[SevenNet-0+D3(BJ) (machine-learned potential)] MgSiO3 (P21/m): isotropic shear modulus μ (Hill approximation) = 44.38 GPa, Young's modulus E in the Hill approximation = 109.2 GPa, Voigt-Reuss-Hill Poisson ratio ν_VRH = 0.230 [expt.: MgSiO3 (orthorhombic perovskite (Pbnm), Pnma): shear modulus = 175 GPa (300 K, Brillouin light scattering); MgSiO3 (orthorhombic): Poisson's ratio = 0.216 (single crystal, 298 K, Hill average from single-crystal elastic constants, Brillouin scattering); MgSiO3 (phase not stated): Young's modulus = 90 GPa (ceramic)]
[r²SCAN] Ga (R-3m): density = 5.342 g/cm^3, mean nearest-neighbour distance = 2.519 Å, lattice parameter along the a axis = 7.001 Å, lattice parameter c = 18.38 Å, average distance from the Ga site to its first coordination shell = 2.630 Å [expt.: Ga (alpha (A11), Cmce): density = 5.91 g/cm³]
[r²SCAN] TaCrSiC3 (P3m1), on the lattice of TaMoSiC3: lowest zone-center optical phonon frequency (negative if imaginary) = 91.22 cm⁻¹
[rVV10] Hf3Se5Te (R3): mean atomic volume = 27 Å^3/atom
[MACE-MPA-0 (machine-learned potential)] Zr8Pt2AgAu (I4/mmm), (100) in-plane biaxial strain of -0.8% (remark: without LO-TO splitting): ω_max(Γ) = 218 cm⁻¹
[HSE] Ba6InGaO10 (I-42m), +3% biaxial strain in the (001) plane, other dimensions held: computed energy band gap = 0.0 eV
[r²SCAN] RuGa2 (Fddd), at 9 GPa: computed energy band gap = 0.3 eV [expt.: RuGa2 (Fddd) at ambient pressure: band gap = 0.36 eV (polycrystal, 95% dense, Arrhenius fit of resistivity above 500 K)]
[r²SCAN] CuIn2AsS2 (I-4m2) (remark: without LO-TO splitting): ω_max(Γ) = 305 cm⁻¹